We ran PBEsol on half-Heusler TiPtGe (F-43m) and found that its mean atomic volume is 17.3 A^3/atom.
We ran r2SCAN on Sr2PdAg (P4/mmm) and found that its mean atomic volume is 27.6 A^3/atom.
When BaSn (P63/mmc) is calculated with optPBE-vdW, the mean atomic volume is 44.1 A^3/atom. Experimentally, BaSn (Cmcm) has a volume of 38.53 Å³/atom (diffraction).
We ran r2SCAN on RhGa2 (Fm-3m) and found that its mean atomic volume is 16.7 A^3/atom.
When HfTi2VO8 (C222) (+1.6% biaxial strain in the (100) plane) is calculated with PET-OMat-S (machine-learned potential), the mean atomic volume is 12.5 A^3/atom.
We ran r2SCAN on ordered Cs0.5Rb0.5CaBi (P4mm) and found that its mean atomic volume is 44.5 A^3/atom.
When Cd2Zr3O8 (C2/m) is calculated with HSE06, the mean atomic volume is 14.2 A^3/atom.
When NbPtSi (Imma) is calculated with MACE-MPA-0 (machine-learned potential), the mean atomic volume is 14.9 A^3/atom. When NbPtSi (Pnma) is measured, the volume is 15.00 Å³/atom (diffraction).
We ran LDA on blue gold (AuIn2) (+3% biaxial strain in the (110) plane) and found that its mean atomic volume is 23.3 A^3/atom. As measured, unstrained AuIn2 (Fm-3m) has a volume of 22.91 Å³/atom (diffraction).
When Ti2Co3Al (P4/mmm) is calculated with PBEsol, the mean atomic volume is 12.3 A^3/atom.
We ran SCAN+rVV10 on Co2Pt2PdNi (P4mm) and found that its mean atomic volume is 12.8 A^3/atom.
We ran PBEsol on CaSn2Bi2 (R-3m) (-3% biaxial strain in the (10-10) plane) and found that its mean atomic volume is 30.4 A^3/atom.